## (001) rock-salt KCl surface (Fm-3m), 9.4 Å thick film
GGA-PBE results
remark: doubtful: it includes the strain energy of another functional's geometry
surface energy: 0.2 J/m²
experiment: surface energy = 0.11 J/m² (single crystal, (001) face, 298 K, in air, cleavage)

## SnSi4C3Ge2 (R3m)
SevenNet-0 (machine-learned potential) results
formation energy: 0.3 eV per atom

## (110) orthorhombic Ge2N2O surface (Cmc21), 9.8 Å thick film
GGA-PBEsol results
surface energy: 1.4 J/m²

## SnSi3C4 (P3m1)
GGA-PBEsol results
formation energy: 0.1 eV per atom

## Zn3SSeTe (Cm)
PET-MAD-S 1.6+D3(BJ) (machine-learned potential) results
volume: 23 Å³ per atom

## Ge2BiSbSe5 (Cm)
GGA-PBEsol results
formation energy: -0.2 eV per atom

## tetragonal Al4CuPt (I422), cadmium atom occupying an aluminum lattice site (Cd_Al), 1 out of 16
GGA-PBE results
substitution energy: 0.8 eV

## trigonal HfTi2CN2 (P-3m1)
r²SCAN results
density of states within about 0.4 eV of the Fermi level: 0.316 states/eV per atom

## monoclinic HfO2 (P21/c), neutral missing oxygen atom (v_O) (4-fold site), 24-site supercell
GGA-PBE results
mean outward shift of the defect site's first shell of neighbours: -0.004 Å
largest shift of a host atom: 0.054 Å

## (100) orthorhombic NiTiSi2 surface (Pmn21), 5.7 Å thick film
GGA-PBEsol results
surface energy: 1.7 J/m²

## (11-20) trigonal Zn2CdMgS4 surface (P3m1), 3.9 Å thick film
GGA-PBEsol results
electron affinity: 3.5 eV

## Zn4TiSiO8 (F-43m)
rigid-ion Morse (force field) results
shear modulus (Hill average): 84.66 GPa
Young's modulus (Hill average): 218.8 GPa
elastic constant C11: 252.8 GPa
elastic constant C12: 136.8 GPa
elastic constant C44: 109.1 GPa
highest zone-centre vibration of the computed cell: 880.9 cm⁻¹

## trigonal TiO2 (P3221)
MS2 results
remark: doubtful: it includes the strain energy of another functional's geometry
formation energy: -3.0 eV per atom
experiment: TiO2 (phase not stated): formation enthalpy = -944.7 kJ/mol (298 K)

## (001) clinopyroxene MgGeO3 surface (C2/c), 10.3 Å thick film
DFT-LDA results
ionization potential: 7.0 eV

## (11-20) trigonal Na3ClI2 surface (P-3m1), 4.4 Å thick film
GGA-PBE results
ionization potential: 6.0 eV

## LiNbO3-type TaLiO3, neutral missing lithium atom (v_Li), 40-atom cell, μi = μi(pure element)
r²SCAN results
remark: doubtful: it includes the strain energy of another functional's geometry
formation energy: 5.6 eV

## (110) orthorhombic MoWN surface (Imma), 7.4 Å thick film
revPBE results
work function: 4.1 eV

## rhombohedral SnCdO3 (R32)
revPBE+D3(BJ) results
computed widest gap near the Fermi level: 0.655 eV
computed gap between filled and empty levels: 0.655 eV
experiment: SnCdO3 (perovskite): band gap = 3.0 eV

## orthorhombic PbHfSrBaO6 (Pmmm)
MACE-MPA-0 (machine-learned potential) results
volume: 15 Å³ per atom

## orthorhombic TiHfN (Cmmm), neutral missing nitrogen atom (v_N) (next to 4 Hf and 2 Ti), 24-atom cell, μi = μi(pure element)
GGA-PBE results
formation energy: 4.1 eV

## tetragonal AlAg2F5 (P4/mmm)
GGA-PBEsol results
volume: 14 Å³ per atom

## rhombohedral NiTiSi4 (R-3m), neutral missing silicon atom (v_Si) (7-fold site), 24-site supercell
WC results
density of states within about 0.4 eV of the Fermi level: 0.434 states/eV per atom

## ScRuP (P-62m), Hf substituting for Sc, 11.1% Hf
GGA-PBE results
density of states within about 0.4 eV of the Fermi level: 0.395 states/eV per atom

## (100) orthorhombic MoTa surface (Cmmm), 6.4 Å thick film
GGA-PBE results
work function: 3.9 eV

## (110) tetragonal TaP surface (I41md), 7.0 Å thick film
WC results
work function: 4.4 eV

## (001) monoclinic SnZnO3 surface (C2/m), 15.1 Å thick film
GGA-PBE results
computed smallest direct gap: 1.809 eV
experiment: bulk SnZnO3 (R-3): band gap = 3.7 eV (powder, optical absorption)

## (110) tetragonal ZrTiC2 surface (P4/mmm), 20.5 Å thick film
r²SCAN+D3(BJ)-ATM results
density of states within about 0.2 eV of the Fermi level: 0.124 states/eV per atom

## (11-20) hexagonal SnAgAu2 surface (P-6m2), 8.3 Å thick film
GGA-PBE results
remark: doubtful: it includes the strain energy of another functional's geometry
surface energy: 0.4 J/m²

## (10-10) hexagonal ZrTa2N3 surface (P-62m), 13.7 Å thick film
r²SCAN results
computed band gap: 0.0 eV

## KLaTi2O6 (I-42m), (100) surface, 8.3 Å film
GGA-PBE results
surface energy: 0.8 J/m²

## AlN, neutral antisite nitrogen on the aluminum sublattice (N_Al) in a sheet, 32-site supercell
GGA-PBE results
remark: doubtful
computed widest gap near the Fermi level: 2.283 eV

## PtSe2, neutral Pt vacancy in a sheet, 36-atom cell, Se-rich
PET-MAD-S 1.6 (machine-learned potential) results
formation energy: 2.4 eV